GGA-PBEsol predicts that EuGe2-type CaSi2 (P-3m1, trigonal) has a density of 2.556 g/cm³, a mean distance to the nearest neighbour of 2.588 Å, a lattice constant a of 3.868 Å, a lattice constant c of 4.827 Å and a shortest distance from Ca to another atom of 2.995 Å. Experimentally, it has a = 3.85, c = 5.2 Å (diffraction). Experimentally, CaSi2 (R-3m) has a density of 2.5 g/cm³ (298 K). GGA-PBEsol gives rock-salt SrSe (Fm-3m, cubic) (-1.6% uniaxial strain along [110]) a density of 4.688 g/cm³, a mean distance to the nearest neighbour of 3.085 Å, a shortest distance from Sr to its first shell of neighbours of 3.085 Å, a longest distance from Sr to its first shell of neighbours of 3.101 Å and a mean transverse strain of 0.435 %. As measured, unstrained SrSe (Fm-3m) has a density of 4.54 g/cm³. GGA-PBEsol predicts that CuScO2 (R-3m, rhombohedral) has a density of 5.536 g/cm³, a mean distance to the nearest neighbour of 2.162 Å, a lattice constant a of 3.181 Å, a lattice constant c of 14.43 Å and a mean distance from the Cu site to its 6 nearest neighbours of 2.270 Å. GGA-PBEsol gives InBP2 (R3m, rhombohedral) a density of 4.361 g/cm³, a mean distance to the nearest neighbour of 2.118 Å, a lattice constant a of 3.628 Å, a lattice constant c of 18.80 Å and a mean distance from the B site to its 4 nearest neighbours of 2.115 Å.